First-principles data

According to r2SCAN, W3Al (#223) has a formation energy of -0.08 eV per atom. According to HSE06, Si2Te (#63) has a formation energy of -0.01 eV per atom. According to PBE0, S12A7 (Sr12Al14O33) (#1) has a formation energy of -3.13 eV per atom. At the r2SCAN level, BaGa(BO3)F2 (#190) shows a formation energy of -3.06 eV per atom. According to r2SCAN, SrThN2 (#166) has a formation energy of -1.53 eV per atom. According to r²SCAN+rVV10, BaSnSb2 (#62) has a formation energy of -0.59 eV per atom. At the r2SCAN level, Mn3FeGe2 (#72) shows a formation energy of -0.17 eV per atom. According to r²SCAN+U, LiMn16O32 (#6) has a formation energy of -1.85 eV per atom. According to r2SCAN, SrPbO2 (#11) has a formation energy of -2.09 eV per atom. According to r2SCAN, yttrium pentaphosphate (YP5O14) (#62) has a formation energy of -2.54 eV per atom. At the HSEsol level, ZrSnO4 (#13) shows a formation energy of -2.69 eV per atom. At the r2SCAN level, YFeCo (#74) shows a formation energy of -0.07 eV per atom. At the r2SCAN level, ErPO4 (I41/amd) shows a formation energy of -3.34 eV per atom. Measurements on it find a formation enthalpy of -1985 kJ/mol (powder, 298 K, oxide-melt drop solution calorimetry). According to r2SCAN, LaAu2AlGe (#129) has a formation energy of -0.79 eV per atom. At the r2SCAN level, thenardite (sodium sulfate) shows a formation energy of -1.98 eV per atom. In experiments on Na2SO4 (Fddd), the formation enthalpy is -1384.5 kJ/mol (298 K). According to r2SCAN, CaRhCu (Imma) has a formation energy of -0.35 eV per atom. At the r²SCAN+rVV10 level, Cu2CdGeSe3S (#8) shows a formation energy of -0.43 eV per atom. According to r2SCAN, CuMn2Te4 (#227) has a formation energy of -0.38 eV per atom. At the r²SCAN+U level, olivine lithium iron phosphate shows a formation energy of -2.36 eV per atom. Experiment gives LiFePO4 (Pnma) a formation enthalpy of -1616 kJ/mol (high-temperature drop calorimetry). According to HSE06+D3, GeAs4S7 (P-3m1) has a formation energy of -0.08 eV per atom. At the HSE06+D3 level, C3H8ON2F (#1) shows a formation energy of -0.58 eV per atom. At the r2SCAN level, PrZnSbO (#129) shows a formation energy of -1.83 eV per atom. At the r2SCAN level, calcium peroxide (CaO2) (#139) shows a formation energy of -2.08 eV per atom. In experiments on CaO2 (I4/mmm), the formation enthalpy is -157.5 kcal/mol. At the r²SCAN+U level, PtCrSbO6 (#102) shows a formation energy of -1.57 eV per atom. According to r2SCAN, Er5Pt2Tl4 (Pbam) has a formation energy of -0.82 eV per atom. At the r2SCAN level, FeIn3 (P42/mnm) shows a formation energy of 0.06 eV per atom. At the r²SCAN+rVV10 level, LiPtGe (#62) shows a formation energy of -0.64 eV per atom. At the HSE06 level, KNd2CuS4 (#63) shows a formation energy of -1.84 eV per atom. At the r²SCAN+rVV10 level, Na2MgSnTe4 (C2) shows a formation energy of -0.75 eV per atom. According to r²SCAN+rVV10, BaBS3 (#1) has a formation energy of -1.29 eV per atom. At the r2SCAN level, CoBe2 (#139) shows a formation energy of -0.19 eV per atom. At the r2SCAN level, La3InTe6 (Pnnm) shows a formation energy of -1.51 eV per atom.